{"compound": "tetragonal Ni3P", "space_group": "I-4", "method": "RPBE", "ΔEf [eV atom⁻¹]": -0.41, "observed": "formation enthalpy -220.1 kJ/mol (tetragonal, 298 K)"}
{"compound": "D024 TiPd3", "space_group": "P63/mmc", "method": "rVV10", "ΔEf [eV atom⁻¹]": -0.62, "observed": "formation enthalpy -260 kJ/mol (powder, direct synthesis calorimetry)"}
{"compound": "cubic SmRh2", "space_group": "Fd-3m", "method": "rVV10", "ΔEf [eV atom⁻¹]": -0.68, "observed": "formation enthalpy -197 kJ/mol (by direct synthesis calorimetry)"}
{"compound": "rhombohedral Na3Sn2ClF6", "space_group": "R-3c", "method": "HSEsol", "ΔEf [eV atom⁻¹]": -2.45}
{"compound": "orthorhombic LiEuPSe4", "space_group": "Ama2", "method": "AM05", "ΔEf [eV atom⁻¹]": -0.90}
{"compound": "zinc-blende ZnSe", "space_group": "F-43m", "method": "MS2", "ΔEf [eV atom⁻¹]": -0.67, "observed": "formation enthalpy -38 kcal/mol (298 K)"}
{"compound": "yttrium aluminum garnet (Y3Al5O12)", "method": "PBEsol", "ΔEf [eV atom⁻¹]": -3.35, "observed": "formation enthalpy -7177 kJ/mol (298 K, calorimetry)"}
{"compound": "monoclinic MnB4", "space_group": "P2_1/c", "method": "BEEF-vdW", "ΔEf [eV atom⁻¹]": -0.27}
{"compound": "hexagonal ReB4", "space_group": "P6_3/mmc", "method": "r2SCAN", "ΔEf [eV atom⁻¹]": -0.20}
{"compound": "α-LiAlSi2O6", "method": "LAK", "ΔEf [eV atom⁻¹]": -3.02, "observed": "formation enthalpy -730.1 kcal/mol (α spodumene, 298 K)"}
{"compound": "monoclinic Sr2YbNbO6", "space_group": "P2_1/c", "method": "HSE06+D3", "ΔEf [eV atom⁻¹]": -3.25}
{"compound": "ilmenite FeTiO3", "method": "revPBE+D3", "ΔEf [eV atom⁻¹]": -2.12, "observed": "formation enthalpy -1232 kJ/mol, or -2.5538 eV/atom (ilmenite, 298 K)"}